At the EAM (force field) level, Au6PdMg (space group I4/mmm, #139) (remark: without LO-TO splitting) shows a highest zone-center phonon of 307 cm-1.
Measurements on MgF2 (P42/mnm) find a highest zone-centre phonon of 511.2 cm⁻¹ (rutile, single crystal, 300 K, Raman spectroscopy). According to DFT (r2SCAN), rutile MgF2 (space group P42/mnm) (started as rutile) (remark: without LO-TO splitting) has a highest zone-center phonon of 526 cm-1.